First-principles data

formula	space group	system	functional	remark	result	expt.
Al2InScO6	R32	ordering with R32 symmetry, 100% of pairs unlike	MACE-MPA-0 (machine-learned potential)	-	G_VRH 91.76 GPa; VRH-averaged elastic modulus E 237.1 GPa; largest normal-mode wavenumber at the simulation cell's Brillouin-zone center 678.8 cm^-1; energy relative to the ordered R3 structure 2.726 meV/atom; ν (Hill average) 0.292; longitudinal sound speed in the polycrystalline material 8.014 km/s	-
fluorite-type cobalt disilicide	Fm-3m	under 6 GPa	rSCAN	-	mean atomic volume 12.2 Å³ per atom	CoSi2 (Fm-3m) at ambient pressure: volume 12.87 Å³/atom (diffraction)
ordered Sc0.125Al0.875N	Cm	shear strain of +1.5% between the [100] and [001] directions	DFT (LDA)	-	average electron effective mass 0.34 m0	-
SnNbPb2O6	P4/mmm	-	DFT (PBE)	doubtful: it includes the strain energy of another functional's geometry	formation energy from the elements -1.64 eV per atom	-
FePd (iron palladium)	R-3m	-	WC	-	net magnetic moment μ 1.64 μ_B/atom	FePd (alloy, Fm-3m): saturation moment per atom 1.685 μB (magnetic induction)
MoHfSe5	I4mm	-	DFT (PBE)	-	mean atomic volume 40.6 Å³ per atom	-
ordered Ta0.5Nb0.5N	Pm	(001) plane strained biaxially by -2%	PET-OMAD-S (machine-learned potential)	-	strain energy Es 18.68 meV/atom; average of the two in-plane principal stresses (tension taken as positive) -14.57 GPa	-
Ta6CN5	P2/m	-	DFT (PBEsol)	-	density of electronic states g(E) within roughly 0.4 eV on either side of the Fermi level 0.377 states/eV per atom	-